| formula | space group | method | formation energy from the elements [eV per atom] | measured |
|---|---|---|---|---|
| LiTaMoO6 | P42nm | r2SCAN+rVV10 | -2.5 | - |
| hexagonal LuAuP | P6₃/mmc | r²SCAN | -1.0 | - |
| monoclinic lithium carbonate | C2 | r²SCAN | -2.0 | Li2CO3 (C2/c): formation enthalpy = -1200 kJ/mol (thermochemical compilation) |
| Ba2FeWO6 | Fm-3m | r²SCAN | -2.7 | - |
| monoclinic Ca₂LaBiO₆ | Pc | GGA-PBE | -2.4 | - |
| orthorhombic Li₅Mn₆N₆ | C222 | r²SCAN | -0.5 | - |
| tetragonal Ta₃Mo₂N₂ | I4/mmm | r²SCAN | -0.8 | - |
| triclinic LuHf₂TaO₈ | P1 | r²SCAN | -3.6 | - |
| monoclinic Ba₃Zr₃O₆N₂ | C2/m | r2SCAN+rVV10 | -3.1 | - |
| CuCo3O6 | R3 | GGA-PBE | -0.9 | - |
| orthorhombic SrCu₂GeSe₄ | Ama2 | r2SCAN+rVV10 | -0.8 | - |
| hexagonal lead metastannate | P6₃22 | r²SCAN | -1.6 | - |